| Compound | Space group | Case | Functional | Remark | Result | measured |
|---|---|---|---|---|---|---|
| SrMg$_2$Ag$_4$ | I4/mmm, no. 139 | uniaxial [110] strain of +1% | LDA | doubtful | electronic density of states near the Fermi level (within about 0.2 eV) 0.333 states/eV per atom | - |
| orthorhombic BaCu$_2$Se$_2$ | - | +1.5% isotropic strain within the (001) plane | CHGNet 0.3.0 (machine-learned potential) | - | average volume per atom 22 Å^3/atom | unstrained BaCu2Se2 (Pnma): volume 21.78 Å³/atom (diffraction) |
| PbCdSn$_2$Se$_4$ | I4/mmm, no. 139 | - | PBEsol | - | average volume per atom 26 Å^3/atom | - |
| CSe$_2$ | P4$_2$/mnm, no. 136 | - | rVV10 | - | calculated min. direct gap 1.970 eV | - |
| FeCo7 | Fm-3m | +2% biaxial strain in the (001) plane | MS-B86bl | - | magnetic moment 1.9 μB per atom | - |
| CaCoOS | Cmc2$_1$, no. 36 | - | LDA | - | maximum local spin moment 1.813 Bohr magnetons | CaCoOS (P63mc): ordered moment 2.72 μB (for Co, 8 K, neutron powder diffraction) |
| LiICl$_2$ | P6$_3$/mmc, no. 194 | - | rSCAN | - | calculated E$_{gap}$ 1.0 eV | - |
| Mo$_3$Mg | Pm$\bar{3}$n, no. 223 | - | r2SCAN+rVV10 | - | formation energy from the elements 0.3 eV atom⁻¹ | - |
| BaGa$_2$P$_2$O$_7$ | R32, no. 155 | - | PBEsol | doubtful: the cell's symmetry or starting geometry may have kept it from a lower structure | electron effective mass m* 2.04 m0 | - |
| Ti$_2$Mn$_2$Co$_2$GaAl | P$\bar{4}$m2, no. 115 | - | r2SCAN | doubtful | elastic modulus C$_{13}$ 110.7 GPa; elastic modulus C$_{33}$ 156.8 GPa; elastic modulus C$_{44}$ 100.2 GPa; maximum local spin moment 3.596 Bohr magnetons; local orbital moment on the most magnetic species 0.022 Bohr magnetons; VRH Poisson's ratio 0.304 | - |
| CsNiF3 | Pm-3m | - | r2SCAN | - | electron effective mass m* 2.49 m0 | - |
| SnO2 | - | sheet | HSE06@PBE | - | calculated E$_{gap}$ 4.3 eV | - |